Simulation summary

Formula	Space group	Case	Functional	Remark	Volume [Å³ per atom]	lab value
Sc3InAlN5	I4mm	+2% biaxial strain in the (110) plane	PET-MAD-S 1.6+D3(BJ) (machine-learned potential)	-	11.3	-
ZnPbSeTe	Fmmm, orthorhombic	at 2 gigapascals	PET-OMat-S (machine-learned potential)	doubtful: it relaxed to a cell whose proportions differ from the given one's by over 8%	26.8	-
ordered Hg0.5Zn0.5S	P6_3mc, hexagonal	-	Stillinger-Weber (force field)	-	22.3	-
ordered In0.75Al0.25Sb	Pmm2, orthorhombic	under biaxial strain of +1.5% in the (100) plane	SevenNet-0 (machine-learned potential)	-	35.4	-
Al2ScBiO6	I-42m, tetragonal	at 8 gigapascals	r2SCAN+rVV10	-	9.6	-
SnTaSr2O6	P4/mmm, tetragonal	-	DFT-PBEsol	-	13.6	-
CuBa2TeSe6	I4/m, tetragonal	at 1 gigapascals	PET-OMat-S (machine-learned potential)	-	28.6	-
Ge3C	P3m1, trigonal	under biaxial strain of +1.6% in the (0001) plane	DFT (r2SCAN)	-	17.7	-
Zr2CuLaO6	P4/mmm, tetragonal	-	r2SCAN+D3(BJ)	-	13.6	-
Al5PAs3Sb	Cm, monoclinic	-	DFT-PBEsol	-	23.5	-
SnSi2	Fm-3m, cubic	-	PET-MAD-S 1.6 (machine-learned potential)	-	22.7	-
ordered In1.5Ga0.5O3	R3, rhombohedral	under biaxial strain of -3% in the (0001) plane	PET-OMAD-S (machine-learned potential)	-	11.6	-
ordered Zr0.5Hf0.5C	Pmmn, orthorhombic	-	DFT (r2SCAN)	-	12.8	-
CuAu-ordered Ga0.5In0.5Sb	-	at 4 gigapascals	DFT-PBE	-	30.4	-
Li3Sb	Fm-3m	+2.4% biaxial strain in the (111) plane	DFT-PBE	-	18.4	unstrained Li3Sb (Fm-3m): volume = 17.64 Å³/atom (diffraction)
luzonite-type In0.75Ga0.25As	P-43m, cubic	under biaxial strain of +3% in the (001) plane	DFT-PBE	-	29.1	-
Zn2MgO3	I-4m2, tetragonal	under biaxial strain of -0.5% in the (100) plane	DFT-PBE	-	12.4	-
Al3P2As	P3m1, trigonal	-0.75% [1-100] uniaxial strain	DFT-PBE	-	21.6	-
MgGeN2	P3m1, trigonal	-	DFT (LDA)	-	11.7	-
forsterite (Mg2SiO4)	-	-0.8% [100] uniaxial strain	SevenNet-0 (machine-learned potential)	-	10.7	unstrained Mg2SiO4 (Pnma): volume = 10.37 Å³/atom (diffraction)
SnZrBa2O6	Fm-3m, cubic	-	rigid-ion Morse (force field)	-	14.4	-
PbSiGe2	P3m1, trigonal	under biaxial strain of +1% in the (0001) plane	DFT-PBEsol	-	26.3	-
Cr3P	I-4, tetragonal	under biaxial strain of +0.5% in the (001) plane	DFT-PBE	doubtful	11.7	-
high-temperature clinoenstatite (MgSiO3)	C2/c, monoclinic	under biaxial strain of -0.5% in the (010) plane	rigid-ion Morse (force field)	-	11.0	unstrained MgSiO3 (Pbca): volume = 10.42 Å³/atom (diffraction)